At the MS2 level, alpha-LiAlSi2O6 shows a unit-cell edge length a of 9.493 angstrom, a length of lattice vector b of 8.364 angstrom, a c-axis lattice parameter of 5.213 angstrom and an interaxial angle β of 110.42 °. Experimentally, it has a = 9.466, b = 8.394, c = 5.22 Å (295 K, synchrotron powder XRD, on the paper's own axes).
At the r²SCAN0 level, CaZn2 [#74] shows a unit-cell edge length a of 4.594 angstrom, a length of lattice vector b of 7.367 angstrom and a c-axis lattice parameter of 7.518 angstrom. Experiment gives it a = 4.591, b = 7.337, c = 7.667 Å (on the paper's own axes).
At the optB88-vdW level, lithium nitrate [#167] shows a unit-cell edge length a of 4.698 angstrom and a c-axis lattice parameter of 14.970 angstrom. In experiments on it, a = 4.68, c = 15.23 Å (G0_1 type).
At the r²SCAN+D3 level, CeIr2 [Fd-3m] shows a unit-cell edge length a of 7.550 angstrom. As measured, it has a = 7.571 Å (C15 Cu2Mg type).
According to LAK, orthorhombic zinc germanium dinitride [#33] has a unit-cell edge length a of 5.519 angstrom, a length of lattice vector b of 6.514 angstrom and a c-axis lattice parameter of 5.250 angstrom. Measurements on it find a = 5.467, b = 6.446, c = 5.191 Å (powder XRD, on the paper's own axes).
At the vdW-DF2 level, Pb4V2O4(Se2O5)(SeO3)4 [#43] shows a unit-cell edge length a of 12.625 angstrom, a length of lattice vector b of 25.766 angstrom and a c-axis lattice parameter of 13.408 angstrom. When it is measured, a = 12.215, b = 25.029, c = 13.015 Å (296 K, diffraction, on the paper's own axes).
At the vdW-DF-cx level, hexagonal perovskite Ba5Ta4O15 shows a unit-cell edge length a of 5.775 angstrom and a c-axis lattice parameter of 11.767 angstrom. Measurements on Ba5Ta4O15 (P-3m1) find a = 5.789, c = 11.82 Å (298 K, powder X-ray diffraction).
At the r²SCANh level, Heusler Ni2HfAl shows a unit-cell edge length a of 6.033 angstrom. When it is measured, a = 6.08 Å.
At the MS2 level, lithium metagermanate [#36] shows a unit-cell edge length a of 9.593 angstrom, a length of lattice vector b of 5.446 angstrom and a c-axis lattice parameter of 4.847 angstrom. As measured, it has a = 9.634, b = 5.481, c = 4.843 Å (diffraction, on the paper's own axes).
At the DFT (r2SCAN) level, Bi4GeTe7 [#164] shows a unit-cell edge length a of 4.385 angstrom and a c-axis lattice parameter of 25.048 angstrom. Measurements on Bi4GeTe7 (P-3m1) find a = 4.36 Å (GeSb4Te7 type, trigonal).
According to vdW-DF3-opt2, rocksalt scandium(III) nitride has a unit-cell edge length a of 4.482 angstrom. Experimentally, ScN (Fm-3m) has a = 4.44 Å (diffraction).
At the revPBE level, tungsten(VI) oxytetrafluoride [#2] (remark: it relaxed far from the starting structure) shows a unit-cell edge length a of 6.659 angstrom, a length of lattice vector b of 10.290 angstrom, a c-axis lattice parameter of 10.481 angstrom, an α of 108.78 °, an interaxial angle β of 90.75 ° and an interaxial angle gamma of 90.06 °.